Sc3AlGe (Pm-3m)
functional: LDA
formation energy from the elements: -0.15 eV/atom

InGa3Al2N6 (P3m1)
functional: HSE06+D3(BJ)
calculated energy band gap: 2.02 eV

NbCo2Ru (P4/mmm)
functional: r²SCAN+rVV10
density of states within about 0.2 eV of the Fermi energy: 0.934 states/eV per atom
mean carrier speed at the Fermi energy: 3.450 10⁵ m/s

W2TaS5Se, nanosheet
functional: GGA-PBEsol
density of states within about 0.2 eV of the Fermi energy: 0.323 states/eV per atom

TaNbAsP (Imm2), -2.4% biaxial strain in the (100) plane
functional: r²SCAN
remark: doubtful: the k-mesh, or the interpolation on it, may be too coarse
density of states within about 0.2 eV of the Fermi energy: 0.125 states/eV per atom

In2AlP2As (P3m1), at 2 GPa
functional: r²SCAN
mean atomic volume: 24.1 Å^3/atom

Ni2GeSi (P21/m), -2.4% axial strain in the [100] direction
functional: CHGNet 0.3.0 (machine-learned potential)
mean atomic volume: 12.9 Å^3/atom

Pb2CuMgO4 (P4/mmm)
functional: GGA-PBE
density of states within about 0.2 eV of the Fermi energy: 0.130 states/eV per atom

Fe5B2Si (I4/mcm), biaxial ε∥ = -2.4%, (001) plane
functional: AM05
calculated energy band gap: 0.00 eV
expt.: unstrained Fe5B2Si (I4/mcm): band gap 0 eV (metallic, no gap)

Pb5C4Ge (P3m1), at 1 gigapascals
functional: r²SCAN
relative volume change: -1.296 %

LuGa2AlO6 (R3)
functional: revPBE
formation energy from the elements: -2.30 eV/atom

Mo2S3Se (Pm)
functional: SCAN
calculated energy band gap: 0.83 eV
expt.: Mo2S3Se (alloy, P63/mmc): optical gap 1.79 eV (1 layer, photoluminescence)

SnPbS2 (P4/mmm), +1.5% [110]/[001] shear strain
functional: revPBE
total energy per atom referenced to zero strain: 0.378 meV per atom
shearing stress: 0.299 GPa

CPb3 (Pm)
functional: GGA-PBEsol
formation energy from the elements: 0.68 eV/atom

SnReS4 (P-6m2)
functional: PW91
density of states within about 0.2 eV of the Fermi energy: 0.376 states/eV per atom

purple plague (AuAl2) (Fm-3m)
functional: r²SCAN
elastic stiffness c44: 57.89 GPa
VRH Poisson's ratio: 0.330
polycrystalline longitudinal sound velocity: 4.837 km s⁻¹
transverse elastic wave velocity in the polycrystal: 2.435 km s⁻¹
Debye characteristic temperature from elastic data: 309.8 K
expt.: Debye temperature 297 K (CaF2 type, calorimetric, from 1.4-4.2 K heat capacity, low-temperature calorimetry)

Fe2Si3 (P-4c2), +0.75% biaxial strain in the (001) plane
functional: PET-OMAD-S (machine-learned potential)
mean atomic volume: 11.8 Å^3/atom

Li2AgHF2 (P-3m1)
functional: PET-MAD-S 1.6 (machine-learned potential)
softest optical mode frequency at q = 0 (negative if unstable): 75.31 cm-1

Pd4Se (P-421c)
functional: GGA-PBEsol
density of states within about 0.2 eV of the Fermi energy: 0.461 states/eV per atom

WMo2VS8 (Imm2)
functional: GFN1-xTB (tight binding)
remark: doubtful: it relaxed to a cell whose proportions differ from the given one's by over 8%
density of states within about 0.4 eV of the Fermi energy: 0.393 states/eV per atom

InGaO3 (Cm), -2.4% uniaxial strain along [010]
functional: GGA-PBE
lattice constant a: 13.03 Å
cell length b: 3.193 Å
unit-cell edge length c: 6.128 Å
mass per unit volume: 6.168 g cm⁻³
average distance from each atom to its closest neighbor: 1.965 Å
min. O–1NN distance: 1.900 Å

In2GaN3 (Cm), [001] axis strained by +2.4%, remaining dimensions unchanged
functional: GGA-PBE
average distance from each atom to its closest neighbor: 2.073 Å
min. Ga–1NN distance: 1.981 Å
first-shell Ga bond distance (max.): 2.059 Å

Na2GeO3 (Cmc21), at 10 GPa
functional: HSE06@PBE
calculated lowest direct bandgap: 5.458 eV

rutile zinc difluoride (P42/mnm)
functional: HSE
calculated energy band gap: 5.92 eV
expt.: band gap 7.0 eV